compound  space group  system  method  remark  cell volume per atom [Å^3/atom]  observed
C$_8$H$_{32}$B$_6$CrO$_2$  P2$_1$/c  at 3 GPa  rVV10  not the ground state; doubtful: the cell isn't fully relaxed  7.1  C8H32B6CrO2 (P21/c) at ambient pressure: volume 8.84 Å³/atom (193 K, diffraction)
HfTiRh$_6$  P4/mmm  +1.2% biaxial strain in the (001) plane  HSE  -  14.5  -
Ta$_3$Zn  Pm$\bar{3}$n  -  DFT-LDA  -  16.2  -
PN$_2$Cl$_5$  P1  -  rev-vdW-DF2  -  26.7  -